Nb<sub>3</sub>Co<sub>2</sub>Cu (space group P-3m1), +2% [11-20] uniaxial strain; AM05; volume 14.2 Å³ per atom
ZrScPd<sub>4</sub>Zn<sub>6</sub> (space group I4mm); r²SCAN+D3(BJ)+SOC; density of states within about 0.4 eV of the Fermi level 0.507 states/eV per atom
Pt<sub>2</sub>AuCu (space group P4mm); LDA; volume 14.3 Å³ per atom
CaLa<sub>2</sub>AlO (space group P4/mmm); r2SCAN; density 4.876 g/cm³; mean distance to the nearest neighbour 2.668 Å; lattice constant a 5.065 Å; lattice constant c 4.791 Å; mean distance from the La site to its 2 nearest neighbours 2.532 Å
ordered SbScSe<sub>0.5</sub>S<sub>1.5</sub>Te (space group Cm); rVV10; highest zone-centre vibration of the computed cell 269.5 cm⁻¹; energy of mixing from SbScSe2Te and SbScS2Te in the Cm structure 18.66 meV/atom
MgSc<sub>2</sub>GeO<sub>6</sub> (space group R-3); PBEsol; long-wavelength refractive index (mean over directions) 2.072; birefringence (extraordinary less ordinary index) -0.073
TaWCN (space group Pmn2<sub>1</sub>); MACE-MPA-0 (machine-learned potential) (remark: doubtful: it relaxed to a cell whose proportions differ from the given one's by over 8%); shear modulus (Hill average) 106.8 GPa; Young's modulus (Hill average) 278.6 GPa; Poisson's ratio (Hill average) 0.305; longitudinal speed of sound in a polycrystal 4.961 km/s; transverse speed of sound in a polycrystal 2.629 km/s; elastic Debye temperature 399.5 K
spinel ZnGa<sub>2</sub>O<sub>4</sub> (space group Fd-3m); PBEsol; formation energy -1.89 eV per atom
ordered W<sub>2</sub>Al<sub>0.25</sub>Ga<sub>0.75</sub> (space group Immm); r2SCAN; formation energy 0.12 eV per atom
ordered Hf<sub>0.5</sub>Ti<sub>0.5</sub>GeO<sub>4</sub> (space group Cmmm); DD-PBE0; calculated smallest direct gap 3.222 eV
Sc<sub>2</sub>InN<sub>3</sub> (space group Immm), external pressure of 15 GPa; r2SCAN; lowest optical phonon at the zone centre (negative if imaginary) 161.0 cm⁻¹; mean lattice thermal conductivity at 300 K 26.70 W/(m K); mean lattice thermal conductivity at 300 K with a single isotope of each element 26.74 W/(m K)
Y<sub>2</sub>O<sub>3</sub> (space group R-3c); r2SCAN; shear modulus (Hill average) 66.76 GPa; Young's modulus (Hill average) 174.2 GPa; elastic constant C11 271.6 GPa; elastic constant C12 135.3 GPa; elastic constant C13 95.12 GPa; elastic constant C33 182.8 GPa [expt.: Y2O3 (Ia-3): shear modulus = 65 GPa, Young's modulus = 173 GPa (polycrystal, 293 K)]
InGeTe3 (space group P-31m); BEEF-vdW; mean electron effective mass 0.08 electron masses
wurtzite BP, +0.8% [11-20] uniaxial strain; GFN1-xTB (tight binding) (remark: without LO-TO splitting); highest zone-center phonon frequency 786 cm⁻¹ [expt.: unstrained BP (zinc blende, F-43m): highest zone-centre phonon = 794 cm⁻¹ (300 K, Raman scattering)]
ilmenite NiTiO3 (space group R-3), -1% uniaxial strain along [0001]; r2SCAN (remark: not the ground state); lowest optical phonon at the zone centre (negative if imaginary) 197.0 cm⁻¹
Ta<sub>3</sub>Pt (space group Pm-3n); HSE06; lowest optical phonon at the zone centre (negative if imaginary) 58.55 cm⁻¹